Simulation summary

B2 cobalt monosilicide, under +6.75% shear between [001] and [110] by HSE06 (remark: without LO-TO splitting) -> highest optical phonon frequency at Γ 355 cm^-1; vs experiment: unstrained CoSi (P213): highest zone-centre phonon = 420 cm⁻¹ (single crystal, infrared reflectivity)
LiLa2NbO6 (P21/c), +1% biaxial strain in the (001) plane, other dimensions held by PBEsol (remark: without LO-TO splitting) -> highest optical phonon frequency at Γ 696 cm^-1
MnSi (Pm-3m) by PET-OMAD-S (machine-learned potential) (remark: without LO-TO splitting) -> highest optical phonon frequency at Γ 365 cm^-1; vs experiment: MnSi (P213): highest zone-centre phonon = 452 cm⁻¹ (single crystal, 17 K, Raman scattering)
Hf2Nb2CN3 (#164) by SevenNet-0 (machine-learned potential) (remark: without LO-TO splitting) -> highest optical phonon frequency at Γ 629 cm^-1